Computed values

## trigonal scandium aluminum indium nitride (Sc3Al2InN6) in #157
DFT-PBEsol results
hole mass (harmonic mean over directions): 1.319 m_e
shear modulus (Hill average): 56.56 GPa
Young's modulus (Hill average): 150.9 GPa
elastic constant C11: 260.9 GPa
elastic constant C12: 131.0 GPa

## trigonal ordered W0.5Mo0.5N in #164, uniaxial strain ∥ [0001]: +0.5%
optB88-vdW results
volume: 10.3 Å³ per atom

## ordered Sn0.5Ge0.5Se1.25S0.75, sheet, strained +2.4% along both in-plane axes
DFT (LDA) results
calculated band gap: 0.41 eV

## rhombohedral ordered Mg0.5Cd0.5S0.5Se0.5 in #160, +2.4% strain along [0001], no Poisson relaxation
DFT-PBEsol results
mean distance to the nearest neighbour: 2.518 Å
shortest distance from S to its first shell of neighbours: 2.471 Å
longest distance from S to its first shell of neighbours: 2.559 Å

## monoclinic aluminum bromide (AlBr3) in #12
PBE+D3(BJ) results
volume: 27.1 Å³ per atom
expt.: AlBr3 (P21/c): volume = 34.16 Å³/atom (293 K, diffraction)

## rhombohedral bismuth aluminum oxide (BiAl3O6) in #146
DFT (LDA) results
mean electron mass: 0.60 electron masses

## orthorhombic magnesium silver nitride (MgAgN) in #62, +1.6% strain along [100], no Poisson relaxation
DFT-PBE results
density of states within about 0.4 eV of the Fermi level: 0.168 states/eV per atom

## InAlSb2 in P-4m2, +1% uniaxial strain along [100], other dimensions held
PBE+D3(BJ) results
hole mass (harmonic mean over directions): 0.073 m_e
energy relative to the unstrained cell: 0.876 meV/atom
uniaxial stress, positive in tension: 0.849 GPa

## As2Te3, sheet, strained +1.6% along both in-plane axes
r2SCAN+D3(BJ) results
electron affinity: 4.29 eV

## matlockite (PbFCl) in P4/nmm, at 2 GPa
DFT-r2SCAN results
calculated smallest direct gap: 3.969 eV
expt.: PbFCl (P4/nmm) at ambient pressure: band gap = 5.2 eV (single crystal, reflection spectroscopy)

## B19 TiPt
WC results
remark: doubtful: it includes the strain energy of another functional's geometry
energy relative to the CsCl type structure: -159.9 meV/atom

## Mg2TeSe in P-6m2
DFT-PBE results
calculated band gap: 1.17 eV

## monoclinic HfSnGe4Si2O16 in #8, (100) in-plane biaxial strain of -2%
DFT-PBEsol results
energy relative to the unstrained cell: 13.09 meV/atom
mean in-plane stress, positive in tension: -10.38 GPa

## trigonal Mg3Bi2
PET-OMAD-S (machine-learned potential) results
volume: 27.6 Å³ per atom

## Ga5P2As2Sb in Cm
DFT-PBEsol results
hole mass (harmonic mean over directions): 0.104 m_e

## δ-TiN
DFT-r2SCAN results
elastic constant C44: 177.2 GPa
Poisson's ratio (Hill average): 0.224
longitudinal speed of sound in a polycrystal: 10.20 km/s
transverse speed of sound in a polycrystal: 6.078 km/s
elastic Debye temperature: 944.9 K
expt.: C44 = 163 GPa (cubic), Poisson's ratio = 0.25, longitudinal speed of sound = 9.4 km/s (Brillouin scattering), transverse speed of sound = 5.72 km/s (Brillouin scattering), Debye temperature = 636 K (B1, calorimetric, computed per mole of metal atoms only, low-temperature specific heat)